We ran LDA on Mg5Zn (space group P-6m2) and found that its volume per atom is 19.9 Å3/atom.
We ran vdW-DF-cx on CoI3 (space group R-3) (at p = 4.5 GPa) and found that its lowest optical-branch frequency at the BZ center (negative for an imaginary mode) is 75.01 1/cm.
We ran GGA-PBEsol on YTi2N3 (space group P-3m1) (lattice parameters set to YZr2N3 values) and found that its bulk resistivity × MFP, c direction is 22.56 10⁻¹⁶ Ω m².
When Co4Ni4AsP3 (space group I4mm) is calculated with WC, the volume per atom is 11.3 Å3/atom.
When TiS (titanium monosulphide) (space group P6_3/mmc) is calculated with r²SCAN, the volume per atom is 14.9 Å3/atom. Experiment gives it a volume of 15.18 Å³/atom (diffraction).
We ran GGA-PBEsol on CdAlSbTe (space group R3m) and found that its stiffness matrix element C33 is 88.15 GPa, its stiffness matrix element C44 is 18.20 GPa, its VRH Poisson's ratio is 0.307, its longitudinal sound velocity v_l (polycrystalline) is 3.823 km/s, its transverse sound velocity v_t of the polycrystalline aggregate is 2.016 km/s and its Debye temperature from elastic constants is 212.5 K.
When Hf3ZrPb8 (space group Cm) is calculated with GGA-PBEsol, the density of states N(E) averaged over approximately E_F ± 0.4 eV is 0.465 states/eV per atom, the highest Γ-point phonon frequency of the simulation cell is 154.0 1/cm and the mixing enthalpy with respect to Cmcm ZrPb2 and Cmcm HfPb2 is 0.013 meV per atom.
We ran mBEEF on GaAlB2N4 (space group R3m) ((0001) in-plane biaxial strain of +2%, no out-of-plane cell relaxation) and found that its computed min. direct gap is 3.972 eV.